Computed values

| crystal | symmetry | case | method | remark | formation energy from the elements [eV/atom] | measured |
|---|---|---|---|---|---|---|
| O4SiZn2 | No. 148 | - | BEEF-vdW | - | -2.1 | formation enthalpy = -1636.7 kJ/mol (298 K) |
| CeB6 | Pm-3m | - | HSE06 | - | -0.6 | formation enthalpy = -81 kcal/mol (298 K) |
| Laves phase Bi2Cs | No. 227 | - | PBE | - | -0.3 | - |
| Pd-Zr-Ga compound Pd2ZrGa | No. 225 | at the r²SCAN equilibrium geometry | RPA | from hcp Zr | -0.8 | - |
| GeP4Rb4Se12 | No. 29 | - | PBE0 | - | -0.6 | - |
| orthorhombic K2O4S | - | - | SCAN | - | -2.1 | formation enthalpy = -1437.8 kJ/mol (arcanite, 298 K) |
| uranium ruthenium silicide (URu2Si2) | No. 139 | - | HSE06, corrected for spin-orbit coupling | - | -1.1 | - |
| Zr-Pb compound Zr5Pb3 | No. 193 | - | HSE06+D3 | - | -0.5 | formation enthalpy = -404.8 kJ/mol, or -0.5244 eV/atom (high-temperature direct synthesis calorimetry) |
| livingstonite (HgS8Sb4) | - | - | revPBE | it relaxed far from the starting structure | -0.2 | - |
| rubidium copper zirconium selenide (RbCuZrSe3) | No. 63 | - | vdW-DF2 | - | -1.2 | - |
| Mn-Ga compound MnGa4 | No. 229 | - | PBE+D3 | - | -0.2 | - |
| In2Li2Se6Si | No. 9 | - | PBE | - | -0.8 | - |
| corundum-type Ti2O3 | R-3c | - | PET-OMat (a learned potential that was trained on PBE), at its own relaxed structure and not DFT's | - | -2.9 | formation enthalpy = -1521.6 kJ/mol (298 K) |
| spinel CdFe2O4 | - | - | r2SCAN+U | - | -1.6 | formation enthalpy = -1065 kJ/mol (298 K) |
| gadolinium rhodium silicide (GdRh2Si2) | No. 139 | - | vdW-DF3-opt2 | - | -1.1 | - |
| lanthanum cobalt germanide (LaCoGe3) | No. 107 | - | r2SCAN+D3 | - | -0.6 | - |